## Co6 Ga5 Ge1 (Cmmm, no. 65), ferromagnetic (001) sheets with alternating magnetization
OFR2 results
mean density of states in a window of roughly ±0.4 eV centred on EF: 0.470 states/eV per atom
maximum atom-resolved spin moment: 0.608 Bohr magnetons

## Se5 Te3 W4 (Cm, no. 8)
GLLB-SC results
remark: doubtful
hole effective mass (harmonic mean over directions): 1.086 mₑ

## Bi1 F5 N2 (Immm, no. 71), (100) in-plane biaxial strain of +3%
PET-OMat-S+D3(BJ) (machine-learned potential) results
strain energy Es: 1.511 meV/atom
mean in-plane stress (negative in compression): 0.399 GPa

## MnO (Cm), at 8 GPa
PBEsol+DMFT results
largest lasting magnetic moment of any d shell in the paramagnetic regime: 4.781 Bohr magnetons
highest instantaneous on-site magnetic moment of the d electrons: 4.803 Bohr magnetons

## Mg2Mn2S3Se (Cm), +2% uniaxial strain along [001]
PBEsol+DMFT results
computed band-gap energy: 2.52 eV

## C5H8Cl8Nb2O5 (P21/c, no. 14)
r2SCAN+D3(BJ) results
lattice parameter a: 8.852 angstrom
b-axis lattice constant: 15.22 angstrom
unit cell dimension c: 13.59 angstrom
theoretical density: 2.311 g/cm^3
avg. NN distance rNN: 1.565 angstrom
conventional unit cell angle β: 104.2 deg
measured: a = 8.894, b = 15.213, c = 13.651 Å (173 K, X-ray diffraction, on the paper's own axes)

## Ag1 Zr2 (Cmmm, no. 65)
EAM (force field) results
bulk modulus: 106 GPa

## O1 Rb2 (Fm-3m, no. 225), cell parameters taken from K2O
HSE06 hybrid DFT results
Voigt-Reuss-Hill Poisson ratio ν_VRH: 0.361
longitudinal wave speed cL in a polycrystal: 4.041 km/s
polycrystalline transverse sound velocity: 1.882 km/s
Debye characteristic temperature from elastic data: 225.9 K

## Al1 Ga1 In2 N4 (P4/mmm, no. 123), cell parameters taken from ScIn2AlN4
HSE06 hybrid DFT results
computed band-gap energy: 0.00 eV

## Ge1 Si3 Ti1 Zr1 (C2, no. 5), under uniaxial strain of +3.6% in the [001] direction, other dimensions fixed
r2SCAN meta-GGA results
mean density of states in a window of roughly ±0.2 eV centred on EF: 0.355 states/eV per atom
strain energy Es: 19.03 meV/atom
applied uniaxial stress (σ > 0 for tension): 10.37 GPa

## S3 Se1 Sn2 Sr2 (I4/mmm, no. 139)
mTASK results
computed band-gap energy: 0.51 eV

## Au1 Mn2 Ni2 (P4/mbm, no. 127)
r2SCAN meta-GGA results
magnetic moment: 1.73 μB/atom

## C5H3I2N (Fmm2, no. 42)
r2SCAN+rVV10 results
computed minimum direct band gap: 3.602 eV

## Bi1 Li7 O6 (R3, no. 146), cell parameters taken from Li7NbO6
rVV10 results
remark: doubtful
hole effective mass (harmonic mean over directions): 3.258 mₑ

## Fe4RhPd3 (P4/mmm)
HSE06 hybrid DFT results
mean density of states in a window of roughly ±0.2 eV centred on EF: 0.378 states/eV per atom
spin polarisation in the vicinity of the Fermi level: -51.09 %
maximum atom-resolved spin moment: 3.604 Bohr magnetons

## Ca2 Li1 O6 Ru1 (I4/m, no. 87)
GGA-PBEsol results
volume: 10.8 Å^3/atom

## MnRu2Al3 (P4/mmm)
WC results
magnetic moment: 0.42 μB/atom

## InGa3Al3As7 (R3m), -2.25% biaxial strain in the (0001) plane, other dimensions held
r2SCAN+D4 results
computed minimum direct band gap: 1.086 eV

## Au1 Na1 S1 (Cmcm, no. 63)
PET-OMAD-S (machine-learned potential) results
Voigt–Reuss–Hill shear modulus: 7.77 GPa
Young's modulus E in the Hill approximation: 20.81 GPa
Voigt-Reuss-Hill Poisson ratio ν_VRH: 0.340
longitudinal wave speed cL in a polycrystal: 2.286 km/s
polycrystalline transverse sound velocity: 1.125 km/s
Debye characteristic temperature from elastic data: 132.8 K

## S1 Se3 Sn1 Zr1 (Cm, no. 8)
rev-vdW-DF2 results
formation energy from the elements: -0.85 eV per atom

## In1 Ir1 Rh6 (P4/mmm, no. 123), under uniaxial strain of +3% in the [001] direction, other dimensions fixed
rev-vdW-DF2 results
mean density of states in a window of roughly ±0.2 eV centred on EF: 0.961 states/eV per atom

## C2 Ga1 In1 Lu2 O2 (P3m1, no. 156)
WC results
hole effective mass (harmonic mean over directions): 0.491 mₑ

## P1 Pd1 Sr1 (P63/mmc, no. 194)
HSE06 hybrid DFT results
remark: doubtful: it includes the strain energy of another functional's geometry
formation energy from the elements: -1.10 eV per atom

## Fe1 Ni1 Si1 (P63/mmc, no. 194)
HSE06 hybrid DFT results
computed band-gap energy: 0.00 eV